Computed values

When trigonal ordered WS0.25Se1.75 (space group #156) (ε_[11-20] = -1%, uniaxial) is calculated with DFT (LDA) (remark: doubtful), the electron band mass is 0.47 mₑ. When trigonal ordered W0.5Mo0.5S1.5Se0.5 (space group #156) (biaxially strained by +3% in the (0001) plane, cell otherwise fixed) is calculated with PBE+D3(BJ) (remark: doubtful), the ε(0) is 13.0. We ran MEAM (force field) on cubic MgLi2 (space group #227) (ε_biax = +2% in the (001) plane) (remark: without LO-TO splitting) and found that its highest optical phonon frequency at Γ is 407 cm-1. We ran DFT (PBE) on tetragonal BaSrIrO4 (space group #107) (ε_[100] = -3%, uniaxial) and found that its unit-cell parameter c is 13.25 Å, its density is 7.610 g/cc, its average nearest-neighbor distance ⟨dNN⟩ is 2.184 Å, its minimum first-shell coordination distance d_min of Ba is 2.582 Å, its longest center-to-vertex distance in the Ba coordination polyhedron is 2.958 Å and its mean lateral strain ε_lat is 1.311 %. We ran DFT (PBE) on trigonal PdAs2O6 (space group #162) (remark: without LO-TO splitting) and found that its highest optical phonon frequency at Γ is 642 cm-1. We ran PET-OMat-S (machine-learned potential) on SnGe (space group I-4m2) and found that its cell volume per atom is 23.8 A^3/atom. Measurements on Ga0.5In0.5As (alloy, F-43m) find a band gap of 0.72 eV (polycrystal, 300 K, direct, n = 5e16 to 2.5e18 cm-3, photoconductivity). When CuPt-ordered InGaAs2 (space group R3m) (-1.5% biaxial strain in the (0001) plane) is calculated with DFT (PBEsol), the theoretical band gap is 0.00 eV. When trigonal Ga3N2P (space group #156) (ε_biax = -2% in the (0001) plane) is calculated with DFT (PBEsol), the cell volume per atom is 13.5 A^3/atom. When W0.75Mo0.25S2 (alloy, P63/mmc) is measured, the band gap is 2.27 eV (1 layer, 300 K, scanning tunnelling spectroscopy). When orthorhombic ordered W0.75Mo0.25S2 (space group #25) (ε_biax = -1% in the (010) plane) is calculated with HSE06@PBE, the theoretical direct band gap is 1.881 eV. We ran DFT (PBEsol) on rhombohedral Mn2CoNiSb2 (space group #160) (6 GPa) and found that its density of electronic states g(E) within roughly 0.2 eV on either side of the Fermi level is 0.332 states/eV per atom, its spin polarization near the Fermi level is 99.65 % and its largest single-site spin moment (m_max) is 3.326 μB. As measured, GaP (F-43m) has a band gap of 2.24 eV (p-type). We ran WC on zincblende GaP (space group #216) and found that its theoretical band gap is 1.45 eV. When monoclinic Fe4PtNi3 (space group #12) (ε_biax = -1% in the (001) plane) is calculated with PET-OMat-S (machine-learned potential), the cell volume per atom is 11.8 A^3/atom.